formula  space group  system  functional  theoretical largest energy gap near the Fermi level [eV]  theoretical HOMO-LUMO energy gap ΔE_HL [eV]  expt.
Al4As3Ga4P5  Cm  silicon-on-phosphorus substitution (Si_P) (site 2 of 5), 1 in 10  PW91  1.082  0.000  -
Mg3O5Zn2  I4/mmm  -  r2SCAN0+D4  5.288  5.288  -
Cd2MgSe4Zn  I-4  -  PBEsol+D3  1.131  1.131  -
Li16Nb2N8O  R-3  neutral Cu interstitial, 27-atom cell  DFT-PBE  2.191  0.000  -
GeO8Si3  C2  tin-on-silicon substitution (Sn_Si) (site 1 of 2), 1 in 6  HSE06@PBE  5.921  5.921  -
MoS4W  P-6m2  vanadium-on-molybdenum substitution, 25% V  PBE+D3(BJ)  0.707  0.000  undoped MoS4W (alloy, P63/mmc): band gap 1.4 eV (photoluminescence at ambient conditions)
MgO2Zn  Cm  neutral zinc interstitial (Zn_i), 36-atom cell  PBE0@PBE  2.471  1.891  Mg0.5Zn0.5O (alloy): band gap 4.5 eV (film)
Ge9Si  Cm  neutral silicon-on-germanium antisite defect (Si_Ge) (site 2 of 9), 30-atom cell  PBE+D3  0.360  0.360  -